Simulation summary

Ca4NSbBr2 (space group I-4m2) was studied in PET-OMAD-S (machine-learned potential), where its V/N equals 26 Å³ per atom.
Within PBEsol, Al₅N₂Sb₂As (space group C2, #5) (remark: doubtful: the gap is so narrow that the bands may be crossed or inverted) is found to have a computed electronic band gap of 0.1 eV.
Hf₂Sn₂S₇Se (space group Cm, #8) ((001) biaxial strain, ε = -2%) was studied in LDA, where its computed electronic band gap equals 0.0 eV.
ordered Zr₀.₅Hf₀.₅O₂ (space group P2₁/m, #11) (under an applied pressure of 6 GPa) was studied in PBEsol, where its V/N equals 11 Å³ per atom.
Within LDA, the titanium niobium silicide TiNb₂Si₆ (space group C222, #21) is found to have a density of states within about 0.2 eV of the Fermi energy of 0.251 states/eV per atom.
Within r²SCAN+D3(BJ)-ATM, ordered ZnS₀.₆Se₀.₄ (space group R3m, #160) (under an applied pressure of 3 GPa) is found to have an electron effective mass m* of 0.18 m₀.
Within r2SCAN, 3R-MoSSe (space group R3m, #160) is found to have a computed electronic band gap of 0.8 eV. Measurements on MoSSe (Janus 1H monolayer, P3m1) find an optical gap of 1.75 eV (monolayer, 77 K, photoluminescence).
Within PBE, the potassium tin tungsten oxide K₂SnWO₆ (space group P4/mmm, #123) is found to have a density of states within about 0.2 eV of the Fermi energy of 0.086 states/eV per atom.